With DFT-PBE, we obtain for Fe1 Mn7 Ni8 (space group No. 69) (+0.5% strain applied along the [100] axis) an average volume per atom of 12.3 Å3/atom. With PBE+D3(BJ), we obtain for Bi1 Sb1 Te3 (space group No. 10) an average volume per atom of 32.9 Å3/atom. With vdW-DF, we obtain for SiC3 (space group Imm2) an average volume per atom of 8.5 Å3/atom. Calculations on Br1 Cs1 I2 Sn1 (space group No. 123) (+2.4% isotropic strain within the (001) plane) with DFT-PBE yield an average volume per atom of 48.9 Å3/atom. Calculations on Co3 Cu3 Fe1 Nb1 (space group No. 115) with MACE-MPA-0 (machine-learned potential) yield an average volume per atom of 12.2 Å3/atom. Calculations on Al1 La2 Lu1 O6 (space group No. 12) with DFT (r2SCAN) yield an average volume per atom of 12.8 Å3/atom. Calculations on Ag1 C2 K1 Mo2 (space group No. 187) (+1.5% strain applied along the [0001] axis) with DFT-PBE yield an average volume per atom of 15.9 Å3/atom. With DFT (r2SCAN), we obtain for Br3 Ca1 Na1 (space group No. 221) an average volume per atom of 36.0 Å3/atom. Calculations on Fe1 La2 Mn1 O6 (space group No. 225) with DFT-PBE yield an average volume per atom of 11.8 Å3/atom. Calculations on Mo2 W5 (space group No. 69) (+1.2% strain applied along the [010] axis) with DFT (r2SCAN) yield an average volume per atom of 15.9 Å3/atom. Calculations on Co1 Ni2 Pt1 (space group No. 10) with DFT-PBE yield an average volume per atom of 12.3 Å3/atom. Calculations on C1 Ge1 Pb1 (space group No. 156) with WC yield an average volume per atom of 19.7 Å3/atom. With PET-OMat-S (machine-learned potential), we obtain for Hf2ZrNbO8 (space group Pmm2) an average volume per atom of 11.2 Å3/atom. With DFT (LDA), we obtain for ordered NaBiS1.5Se0.5 (space group No. 44) (-0.8% strain applied along the [001] axis) an average volume per atom of 23.0 Å3/atom. Calculations on Al2 Cl1 P1 (space group No. 166) with PET-OMat-S (machine-learned potential) yield an average volume per atom of 19.8 Å3/atom. Experimentally, unstrained CeO2 (Fm-3m) has a volume of 13.18 Å³/atom (298 K, diffraction). With DFT-PBEsol, we obtain for ceria (CeO2) (space group No. 225) (+1% isotropic strain within the (111) plane) an average volume per atom of 13.2 Å3/atom.